First-principles data

Task: estimate the HSE result for orthorhombic Li2S (lithium sulphide) [Pnma] (ε_biax = -1.5% in the (100) plane).
Answer: calculated Eg 4.88 eV

Task: estimate the GGA-PBEsol result for tetragonal LiAu4Ni [P4/mmm].
Answer: K0 119 GPa

Q: What does HSE give for orthorhombic CuCsS [Cmcm] (under uniaxial strain of +2.4% in the [010] direction)?
A: The calculated Eg is 2.69 eV.

Q: What does HSE give for monoclinic Ag3SiF7 [Cm]?
A: The calculated Eg is 2.84 eV.

Q: What does r²SCAN+rVV10 give for tetragonal AlIr2TiY [I-4m2]?
A: The volume is 18.3 Å^3/atom.

Task: estimate the vdW-DF-cx result for cubic Fe2MnGe [Fm-3m].
Answer: magnetic moment per atom 0.75 μB/atom
As measured, Fe2MnGe (alloy, P63/mmc) has a saturation moment per atom of 1.375 μB (saturation magnetization).

Q: What does r²SCAN give for TaCoIr2 [I-4m2]?
A: The density of states within about 0.2 eV of the Fermi energy is 0.816 states/eV per atom and the ⟨vF⟩ is 2.764 10⁵ m/s.

Q: What does r²SCAN give for trigonal Ti2ZrZn3N6 [P31m]?
A: The ΔHf is -1.05 eV atom⁻¹.

Q: What does rMGGAC give for Y2CF2 [P-3m1]?
A: The calculated Eg is 1.58 eV.

Q: What does LDA give for hexagonal Ag5Mg [P-62m]?
A: The ΔHf is -0.12 eV atom⁻¹.

Task: estimate the PBEsol on HSE06 bands + spin-orbit coupling result for tetragonal CaKSb [P4/nmm].
Answer: directionally averaged electron mobility at 300 K 58.85 cm²/Vs, μe in the basal plane at 300 K 60.98 cm²/Vs and electron mobility (∥ c, 300 K) 54.61 cm²/Vs

Q: What does MACE-MPA-0 (machine-learned potential) give for Zr3SiO [Cmcm]?
A: The volume is 16.7 Å^3/atom.

Q: What does RS-DDH give for rhombohedral IrAuS2 [R-3m]?
A: The calculated smallest direct gap is 2.143 eV.

Q: What does LDA give for orthorhombic ordered NaIn0.5Ga0.5H2 [Amm2] (remark: doubtful)?
A: The electron band mass is 0.27 m_0.

Task: estimate the HLE17 result for weberite strontium pyroantimonate (ε_biax = -2.4% in the (001) plane).
Answer: calculated smallest direct gap 2.480 eV

Task: estimate the HSE result for rhombohedral Ag6TeO6 (silver orthotellurate) [R-3] (remark: doubtful: it relaxed to a cell whose proportions differ from the given one's by over 8%).
Answer: volume 15.0 Å^3/atom